{"formula": "LaCuOSe", "sg": "P4/nmm", "xc": "r²SCAN", "enthalpy of formation [eV per atom]": -2.2}
{"formula": "TiAu2", "sg": "I4/mmm", "xc": "HSE", "enthalpy of formation [eV per atom]": -0.5}
{"formula": "scheelite-type ZrGeO4", "xc": "BEEF-vdW", "enthalpy of formation [eV per atom]": -2.5}
{"formula": "211 MAX phase V2AlC", "lab value": "formation enthalpy -188.3 kJ/mol (298 K, from measured equilibrium temperature)", "xc": "MS2", "enthalpy of formation [eV per atom]": -0.5}
{"formula": "AlB2-type TaB2", "sg": "P6/mmm", "lab value": "formation enthalpy -52 kcal/mol (hexagonal)", "xc": "PBE+D3", "enthalpy of formation [eV per atom]": -0.7}
{"formula": "B1 RbI", "lab value": "formation enthalpy -330 kJ/mol (298 K, thermochemical table)", "xc": "r2SCAN+D4", "enthalpy of formation [eV per atom]": -1.7}
{"formula": "K2Ca(CO3)2", "sg": "R-3m", "xc": "BLYP", "enthalpy of formation [eV per atom]": -2.1}
{"formula": "B6P", "sg": "R-3m", "lab value": "formation enthalpy -129.7 kJ/mol (298 K, from white phosphorus; uncertainty up to 25 kcal/mol; assumed Debye temperature used, vapour equilibrium)", "xc": "revPBE+D3", "enthalpy of formation [eV per atom]": -0.3}
{"formula": "Cs2Hg6S7", "sg": "P42nm", "xc": "optB86b-vdW", "enthalpy of formation [eV per atom]": -0.5}
{"formula": "B2 PdAl", "sg": "Pm-3m", "lab value": "PdAl (phase not stated): formation enthalpy -180 kJ/mol", "xc": "rev-vdW-DF2", "enthalpy of formation [eV per atom]": -0.9}
{"formula": "BaY2ZnO5", "sg": "Pnma", "xc": "r2SCAN+D3", "enthalpy of formation [eV per atom]": -3.2}
{"formula": "Ca3ZrSi2O9", "sg": "P21/c", "xc": "HSE", "enthalpy of formation [eV per atom]": -3.3}
{"formula": "Pb3(B3O7)(NO3)", "sg": "Pnma", "xc": "LAK", "enthalpy of formation [eV per atom]": -1.8}
{"formula": "Sc5Sn3", "sg": "P63/mcm", "xc": "r²SCAN", "enthalpy of formation [eV per atom]": -0.8}
{"formula": "B1 CdO", "lab value": "formation enthalpy -254.6 kJ/mol (298 K)", "xc": "rev-vdW-DF2", "enthalpy of formation [eV per atom]": -1.2}
{"formula": "Cr2SiO4", "sg": "Fddd", "xc": "GGA-PBEsol", "remark": "it relaxed far from the starting structure", "enthalpy of formation [eV per atom]": -2.0}